{"formula": "TaVMo2O11", "sg": "R3m", "xc": "PET-MAD-S 1.6+D3(BJ) (machine-learned potential)", "volume per atom [A^3/atom]": 14.5}
{"formula": "wurtzite AlN", "sg": "P63mc", "case": "(11-20) surface, 6.2 Å film", "xc": "PBE", "remark": "doubtful: it includes the strain energy of another functional's geometry", "E_surf [J m-2]": 2.45}
{"formula": "Hf3ZrO8", "sg": "Pmm2", "xc": "PBEsol+U", "calculated widest gap in the density of states around EF [eV]": 4.324, "calculated occupied-unoccupied gap [eV]": 4.324}
{"formula": "CuPt-ordered In0.5Al0.5P", "sg": "R3m", "xc": "PBE", "frequency of the highest optical mode at Γ in the computed cell [cm^-1]": 408.4}
{"formula": "γ-SnF2", "sg": "P41212", "case": "In substituting for Sn, 25% In", "xc": "PBE", "calculated widest gap in the density of states around EF [eV]": 1.558, "calculated occupied-unoccupied gap [eV]": 0.355}
{"formula": "β-indium monoselenide", "sg": "P63/mmc", "case": "atomically thin sheet, 1-layer slab", "experiment": "InSe (layered, R3m): electron affinity 4.45 eV (few layers)", "xc": "HSE06", "conduction band minimum below the vacuum level [eV]": 4.08}
{"formula": "beta-beryllia", "experiment": "BeO (P63mc): band gap 10.59 eV (ground-state structure, not zinc-blende; at Γ)", "xc": "PBEsol", "calculated widest gap in the density of states around EF [eV]": 7.050, "calculated occupied-unoccupied gap [eV]": 7.050}
{"formula": "wurtzite CdTe", "sg": "P63mc", "case": "(10-10) surface, 12.1 Å film", "experiment": "CdTe (F-43m): ionisation energy 5.9 eV (photoemission threshold)", "xc": "HSE06@PBE", "E_vac − E_VBM [eV]": 5.73}
{"formula": "Pb2CSe2", "sg": "I-4m2", "case": "N-on-C substitution (NC), sublattice concentration 1/5", "xc": "PBE+D3(BJ)", "cell parameter a [Å]": 3.931, "unit-cell parameter c [Å]": 16.60, "average distance from the dopant site to its 4 nearest neighbors [Å]": 2.365, "relative change in volume per atom [%]": -0.069}
{"formula": "Hf3Si3N8", "sg": "Imm2", "xc": "PBEsol", "formation enthalpy [eV atom⁻¹]": -1.23}
{"formula": "InGaS2", "case": "sheet", "xc": "optB86b-vdW", "conduction band minimum below the vacuum level [eV]": 4.62}
{"formula": "WMoSe3Te", "sg": "P3m1", "case": "In-on-W substitution (InW), sublattice concentration 1/4", "xc": "MACE-MPA-0+D3(BJ) (machine-learned potential)", "substitution energy E_sub [eV]": 2.28}